We ran DFT-PBE on Be2PO2F5 (space group C2) and found that its formation energy per atom is -2.8 eV atom⁻¹. We ran DFT-PBE on CsCoCl3 (space group P63/mmc) and found that its net spin moment is 0.0 μB/atom. We ran hybrid DFT (HSE06) on ZrSnSe$_3$ (space group R-3) and found that its calculated minimum direct energy gap is 1.14 eV and its calculated E$_g$^SOC is 0.61 eV. In the lab, ZrSnSe3 (orthorhombic needle-like phase, Pnma) shows a band gap of 1.0 eV (single crystal, 300 K, spectroscopic ellipsometry) and a band gap of 1.07 eV (powder, diffuse reflectance). We ran DFT (r2SCAN) on HfMn (space group Pm-3m) (element: H) and found that its average binding energy of inserted H is 0.69 eV. When RbBiO3 (space group P3) (compare: structure) is calculated with DFT-PBEsol, the V$_0$ (PBEsol) is 18.64 A^3/atom and the formation energy calculated with the PBEsol functional is -1.182 eV atom⁻¹. We ran PBEsol+DMFT at 600 K with a fixed double counting on PuNi3-type YNi$_3$ (double counting: fixed, kelvin: 600) and found that its percentage of magnetic-ion-derived states at the poorer edge of the DMFT gap E$_g$, reported as 0 if E$_g$ is zero or set by a wide band is 0.0 %. We ran DD-r2SCANH with spin-orbit coupling on Na$_3$Au$_2$O$_4$F (space group C2/m) and found that its calculated band gap is 4.2 eV. When CsCu$_3$Se$_2$ (space group C2) is calculated with hybrid DFT (HSE06), the formation energy per atom is -0.5 eV atom⁻¹. When BeC$_2$N$_4$H$_2$ (space group I-4) is calculated with DFT-PBE, the atomic volume is 26 A^3/atom. We ran r2SCAN+rVV10 on Pd$_5$Cl$_{14}$ (space group C2/m) and found that its atomic volume is 23 A^3/atom. When KAgPdF$_6$ (space group P3m1) is calculated with hybrid DFT (HSE06), the calculated band gap is 3.4 eV. We ran DFT-PBE on SiONH (space group Ima2) and found that its crystallographic density D$_x$ is 2.05 g cm⁻³, its decomposition energy ΔE$_d$ (compound minus competing phases) is 25 meV atom⁻¹ and its cohesive energy is 5.26 eV atom⁻¹.